Calculated properties

In the lab, Cs2AgSbCl6 (Fm-3m) shows a volume of 30.32 Å³/atom (213 K, diffraction). When cesium silver antimony chloride double perovskite in Fm-3m is calculated with AM05, the volume is 30.5 Å³/atom. When KTaO3 (Pm-3m) is measured, the volume is 12.69 Å³/atom (298 K, diffraction). We ran BEEF-vdW on cubic KTO and found that its volume is 13.1 Å³/atom. Measurements on TlBiS2 (R-3m) find a volume of 26.59 Å³/atom (295 K, diffraction). We ran AM05 on thallium bismuth sulfide (TlBiS2) in R-3m and found that its volume is 26.6 Å³/atom. When PrNi5 (P6/mmm) is measured, the volume is 14.12 Å³/atom (diffraction). When PrNi5 in P6/mmm is calculated with r2SCAN+D3, the volume is 13.6 Å³/atom. In the lab, Ag7PbP3S12 (P21/c) shows a volume of 21.37 Å³/atom (293 K, diffraction). We ran PBEsol on Ag7PbP3S12 in P21/c and found that its volume is 20.8 Å³/atom. When Li2GeO3 (Cmc21) is measured, the volume is 10.66 Å³/atom (diffraction). When lithium metagermanate (Li2GeO3) in Cmc21 is calculated with r2SCAN+D4, the volume is 10.4 Å³/atom. Measurements on ZrZn2 (Fd-3m) find a volume of 16.86 Å³/atom (diffraction). When C15 ZrZn2 in Fd-3m is calculated with PBE, the volume is 16.9 Å³/atom. In the lab, GdIr2 (Fd-3m) shows a volume of 17.93 Å³/atom (diffraction). When C15 GdIr2 is calculated with AM05, the volume is 17.6 Å³/atom. In experiments on BaHgSe2 (Pmc21), the volume is 30.76 Å³/atom (153 K, diffraction). We ran r2SCANh on BaHgSe2 in Pmc21 and found that its volume is 31.7 Å³/atom. When EuCdGeSe4 in Ama2 is calculated with PBE0, the volume is 28.1 Å³/atom. As measured, CsYCdSe3 (Cmcm) has a volume of 30.91 Å³/atom (153 K, diffraction). We ran BLYP on CsYCdSe3 in Cmcm and found that its volume is 35.4 Å³/atom. As measured, CoSb2O6 (P42/mnm) has a volume of 11.14 Å³/atom (diffraction). When trirutile cobalt antimonate is calculated with r2SCAN+U, the volume is 11.3 Å³/atom. When potassium magnesium carbonate (K2Mg(CO3)2) in R-3m (on the r2SCAN structure) is calculated with AFQMC (remark: in a supercell of 11 atoms, carried to the infinite crystal by the RPA), the volume is 11.9 Å³/atom. In the lab, Tl (P63/mmc) shows a volume of 28.04 Å³/atom (5 K, diffraction). We ran PBEsol on hcp thallium and found that its volume is 28.6 Å³/atom. Experimentally, ZrSnS3 (Pnma) has a volume of 23.63 Å³/atom (295 K, diffraction). When ZrSnS3 in Pnma is calculated with rVV10, the volume is 24.5 Å³/atom. In experiments on KSbSe2 (P-1), the volume is 30.48 Å³/atom (diffraction). When KSbSe2 in P-1 is calculated with revPBE+D3, the volume is 29.2 Å³/atom. Experimentally, ErBiW2O9 (Pnma) has a volume of 13.79 Å³/atom (293 K, diffraction). We ran PBE0 on ErBiW2O9 in Pnma and found that its volume is 13.6 Å³/atom. Measurements on Mg4Nb2O9 (P-3c1) find a volume of 10.79 Å³/atom (diffraction). We ran PBE on Mg4Nb2O9 in P-3c1 and found that its volume is 11.1 Å³/atom. Experiment gives MgAg (Pm-3m) a volume of 16.85 Å³/atom (diffraction). We ran PBEsol, at 300 K with vibrations, on the crystal relaxed again in that on B2 MgAg in Pm-3m and found that its volume is 18.1 Å³/atom. When YAu3 in Pmmn is calculated with B3LYP, the volume is 21.2 Å³/atom. In the lab, CsCuS6 (P-1) shows a volume of 25.24 Å³/atom (diffraction). When CsCuS6 in P-1 is calculated with HSE06+D3, the volume is 24.0 Å³/atom. Experiment gives Tl2Te (C2/c) a volume of 32.68 Å³/atom (293 K, diffraction). We ran optB86b-vdW on Tl2Te in C2/c and found that its volume is 33.4 Å³/atom. Measurements on Be2SiO4 (R-3) find a volume of 8.85 Å³/atom (diffraction). When Be2SiO4 in R-3 is calculated with AM05, the volume is 8.9 Å³/atom. Measurements on Ni2VGa (Fm-3m) find a volume of 12.23 Å³/atom (diffraction). When Heusler Ni2VGa is calculated with HSE06, the volume is 12.4 Å³/atom.